Crystal	Symmetry	Method	Zero-point volume expansion [% of volume]	Average atomic volume at 300 K [Å³ per atom]	Density ρ at T = 300 K [g/cm3]	Static bulk modulus B_0 [GPa]	K(T = 0 K) [GPa]	K(T = 300 K) [GPa]	measured
L12 TiRh₃	-	r²SCAN	0.36	14.07	10.52	251	247	242	volume 13.96 Å³/atom (diffraction), density 10.51 g/cm³
Ti2Rh6B	Fm-3m	r²SCAN	0.42	13.49	9.91	250	246	241	-
N4 Ta1 Ti3	Pm3̄m	r²SCAN	0.69	9.91	7.97	311	303	299	-
zirconium monosulfide (ZrS)	P4/nmm	r²SCAN	0.49	18.24	5.61	119	116	113	volume 19.88 Å³/atom (diffraction)
La1 Mg1 Pd1	P6̄2m	r²SCAN	0.39	24.39	6.12	62	61	59	-
Ni4 Zn1 Zr1	F4̄3m	r²SCAN	0.45	12.73	8.51	187	183	179	-
D011 nickel trialuminide	-	r²SCAN	0.69	14.51	4.00	125	122	119	density 3.957 g/cm³ (X-ray)
divanadium phosphide (V₂P)	Pnma	r²SCAN	0.53	12.66	5.81	217	213	210	-
Co	Fm-3m	r²SCAN	0.43	10.94	8.94	208	205	201	volume 11.13 Å³/atom (diffraction), density 8.8 g/cm³ (fcc, 298 K), bulk modulus 187 GPa (fcc)
vanadium hemicarbide (V₂C)	P3̄m1	r²SCAN	0.59	10.85	5.81	236	231	229	density 5.75 g/cm³ (Mo2C type, x-ray); V2C (Pbcn): volume 10.99 Å³/atom (diffraction)
molybdenum hemicarbide (Mo₂C)	P3̄1m	r²SCAN	0.46	12.54	9.00	310	304	301	Mo2C (hexagonal close-packed, P63/mmc): density 9.2 g/cm³ (X-ray density); Mo2C (phase not stated): bulk modulus 307 GPa
tetragonal Mo5Si3	I4/mcm	r²SCAN	0.38	14.32	8.17	254	251	247	volume 14.17 Å³/atom (diffraction), density 8.2 g/cm³ (D8m), bulk modulus 242 GPa (single crystal, average of single-crystal elastic constants)
Co1 P2 W1	P6₃/mmc	r²SCAN	0.45	13.17	9.60	227	223	220	-
Cu3 Ni1	Pm3̄m	r²SCAN	0.58	11.28	9.17	179	174	168	-
face-centered cubic platinum	-	r²SCAN	0.24	15.43	20.99	270	267	258	volume 15.09 Å³/atom (diffraction), density 21450 kg/m³ (cubic, 293 K), bulk modulus 278.3 GPa (fcc)
Ni2MnAl	Fm-3m	r²SCAN	0.54	12.11	6.83	164	160	157	-